CdC10N2H8Br2 (Cmmm): theory against experiment

Volume. Calculations give 12.24 Å³/atom with r²SCAN+rVV10. Experiment gives 12.62 Å³/atom (293 K, diffraction).